Simulation summary

Compound & Space group & Case & observed & Method & Remark & Result \\
\hline
TaP & I41md & (107) surface & - & DFT-r2SCAN & - & surface energy σ 2.6 J/m2 \\
triclinic BiRuO$_{5}$ & P1 & - & - & DFT-r2SCAN & - & bulk modulus 22 GPa \\
Ni2O(PO4) & I41/amd & (103) surface & - & DFT-r2SCAN & - & surface energy σ 1.3 J/m2 \\
orthorhombic NiIrGe$_{2}$ & Pmn2$_{1}$ & (101) face, spin-unpolarized & - & DFT-r2SCAN & - & surface energy σ 1.5 J/m2 \\
orthorhombic Ba$_{3}$Sr$_{4}$O$_{7}$ & Immm & $\mathrm{V_{Ba}}$ & - & the study of a defect in DD-RSH-CAM (with r2SCAN's lattice and size correction) & - & acceptor charge transition level (CTL) of the defect above E$_{V}$ in DD-RSH-CAM 1.40 eV; min(E$_{T}$ − E$_{V}$, E$_{C}$ − E$_{T}$) for the deepest defect level in DD-RSH-CAM 1.93 eV \\
tetragonal Cd$_{2}$SnSiP$_{4}$ & I$\bar{4}$ & $\mathrm{As_{Sn}}$ & - & the study of a defect (r2SCAN, against HSE06's band edges) & - & defect formation energy for a midgap Fermi level, minimized over the allowed atomic chemical potentials 1.34 eV; mid-gap defect formation energy minimised over sites and allowed chemical potentials 1.34 eV \\
monoclinic K$_{2}$PbBi$_{2}$ & C2/m & - & - & r2SCAN+rVV10 & - & mass per unit volume 6.18 g cm⁻³; formation energy with respect to competing phases 13 meV per atom; cohesion energy 2.40 eV atom⁻¹ \\
Co3 Er1 Fe2 & P6/mmm, #191 & - & - & DFT-r2SCAN & - & formation enthalpy -0.2 eV atom⁻¹ \\
Ba2Pd3 & Cmcm & - & - & DFT-r2SCAN & - & cell volume per atom 28 A^3/atom \\
tetragonal Sr$_{5}$Ge$_{3}$ & I4/mcm & (112) face & - & RPBE & - & hydrogen adsorption energy calculated with the RPBE functional -0.56 eV \\
tetragonal Ca$_{3}$BN$_{3}$ & P4/mmm & - & - & derived from HSE06, and from the study of doping limits (r2SCAN, against HSE06's band edges) & - & doping-limit window width 2.19 eV \\
monoclinic ordered Sr$_{0.8}$Ca$_{0.2}$O & C2/m & - & - & DFT-r2SCAN & - & mass per unit volume 4.74 g cm⁻³; formation energy with respect to competing phases 19 meV per atom; cohesion energy 5.34 eV atom⁻¹ \\
Ga11WSe30 & P1 & - & - & r2SCAN+rVV10 & - & formation enthalpy -0.4 eV atom⁻¹ \\
Magnéli phase V$_{4}$O$_{7}$ & - & (120) face & - & r2SCAN+U & - & adsorption energy E$_{ads}$ of H$_{2}$O on a surface metal or metalloid cation -1.59 eV; adsorption energy E$_{ads}$ of CO on a surface metal or metalloid cation -1.01 eV; CO adsorption energy minus H$_{2}$O adsorption energy on a metal/metalloid cation 0.57 eV \\
tetragonal NbGeSb & P4/nmm & (001) face, slab: large & - & DFT-r2SCAN & - & *CH$_{3}$ adsorption energy ΔE from r2SCAN 0.44 eV \\
cubic RuZn$_{6}$ & Fm$\bar{3}$m & $\mathrm{H_{i}}$ & - & DFT-r2SCAN & in a cell of 14 atoms & binding energy of a single interstitial H atom -0.59 eV; lattice volume expansion due to a single hydrogen interstitial 2.9 Å³ \\
tetragonal BaCu$_{6}$As$_{2}$ & P4/mmm & - & - & DFT-PBEsol & - & formation enthalpy -0.3 eV atom⁻¹ \\
GdNi2Sn2 & P4/nmm & (111) surface & - & DFT-r2SCAN & - & work function φ 4.0 eV \\
Mg2CdS3 & Cc & - & - & r2SCAN+rVV10 & - & formation enthalpy -1.4 eV atom⁻¹ \\
Nb$_{2}$InC MAX phase & - & (0001) face & - & DFT-r2SCAN & - & surface energy σ 1.9 J/m2 \\
tetragonal Y$_{4}$Cu$_{2}$AuSb$_{8}$ & P$\bar{4}$m2 & - & - & r2SCAN+rVV10 & - & modulus of elasticity in shear 31 GPa; modulus of elasticity 83 GPa \\
hexagonal Sc$_{4}$SiTe$_{3}$ & P6$_{3}$/mmc & - & - & DFT-r2SCAN & - & specific surface energy of the easiest face in its most favourable termination 0.72 J/m2 \\
tetragonal NbBO$_{4}$ & I4$_{1}$/amd & - & - & DFT-r2SCAN & - & computed direct band gap 3.13 eV \\
Ta2V3Si3 & I4cm & (310) surface & - & DFT-r2SCAN & - & surface energy σ 2.6 J/m2 \\
tetragonal MnZn$_{8}$ & I4/mmm & - & - & DFT-r2SCAN & - & formation enthalpy 0.0 eV atom⁻¹ \\
cubic RuO$_{2}$ & Pa$\bar{3}$ & - & RuO2 (P42/mnm): volume 10.46 Å³/atom (diffraction) & DFT-r2SCAN & - & cell volume per atom 9 A^3/atom \\
monoclinic P$_{4}$Se$_{4}$ & P2$_{1}$/c & (110) face & - & r2SCAN+rVV10 & - & surface energy σ 0.2 J/m2 \\
2H delafossite CuAlO$_{2}$ & - & - & - & the study of doping limits (r2SCAN, against HSE06's band edges) & - & n-type Fermi-level limit below E$_{C}$ 1.274 eV; p-type doping limit relative to the valence band maximum -1.50 eV \\
orthorhombic Ga$_{2}$GeO$_{5}$ & Cmcm & - & - & DFT-HSE06 & - & formation enthalpy -1.8 eV atom⁻¹ \\
triclinic AuSc$_{7}$Mo$_{12}$O$_{48}$ & P1 & - & - & DFT-r2SCAN & - & cell volume per atom 18 A^3/atom \\
KAu3Sn3 & Pmmn & (121) surface & - & DFT-r2SCAN & - & work function φ 3.9 eV \\
monoclinic Cr$_{3}$NiP$_{4}$ & Pm & - & - & DFT-r2SCAN & - & maximum local magnetic moment 1.87 Bohr magnetons; magnetic polarization J 0.00 T; absolute spin polarisation at the Fermi level 0.00 %; energetic preference for ferromagnetism over the lowest-lying alternative ordering -34 meV per magnetic atom \\